crystal, symmetry, system, method, remark, result, experimental value
ordered CdSe0.5Te0.5, "P-4m2, no. 115", -, PBE+D3(BJ), -, average volume per atom 31.2 Å³ per atom, -
beta-CuAlO2, -, "+3% biaxial strain parallel to (010), zero out-of-plane strain", PBEsol, -, electron band mass 0.74 mₑ, -
MgPbSSe, "P3m1, no. 156", -, r2SCAN, -, hole effective mass mh* harmonically averaged over directions 0.606 mₑ, -
Ba2TiPbO6, "Amm2, no. 38", ε_biax = +1.5% in the (001) plane, SevenNet-0 (machine-learned potential), -, average volume per atom 15.6 Å³ per atom, -
GeGa2Te4, "R-3m, no. 166", ε_biax = +0.8% in the (0001) plane, LDA, -, average volume per atom 26.0 Å³ per atom, -
LiZrNbAg, "Pmm2, no. 25", "+2% biaxial strain parallel to (100), zero out-of-plane strain", PBEsol+D3(BJ)-ATM, doubtful, E_strained − E_unstrained 9.642 meV/atom, -
romarchite (SnO), -, ε_biax = +1.5% in the (001) plane, LDA, without LO-TO splitting, highest phonon wavenumber at q = 0 (without LO–TO splitting) 447 cm^-1, -
RbAgO, "I4/mmm, no. 139", lattice fixed to that of CsAgO, r2SCAN, -, electron band mass 0.59 mₑ, -
BN, "F-43m, no. 216", under an applied pressure of 4.5 GPa, PBE, without LO-TO splitting, highest phonon wavenumber at q = 0 (without LO–TO splitting) 1042 cm^-1, "BN (zinc blende (cubic), F-43m) at ambient pressure: highest zone-centre phonon = 1056 cm⁻¹ (Raman scattering)"
monoclinic In2Ge2O7, -, -, revPBE+D3(BJ), -, average volume per atom 13.3 Å³ per atom, "volume = 12.73 Å³/atom (300 K, diffraction)"
Y2HfTiO7, Cm, at 10 GPa, r2SCAN, -, longest Y bond length in the first coordination shell 2.594 Å; volumetric strain -6.452 %, -
Sr2CdWO6, "Imm2, no. 44", -, r2SCAN, -, unit-cell edge length a 5.812 Å; lattice constant b 8.223 Å; c-axis lattice parameter 5.837 Å; ρ 6.756 g cm⁻³; average nearest-neighbor distance ⟨dNN⟩ 2.101 Å, -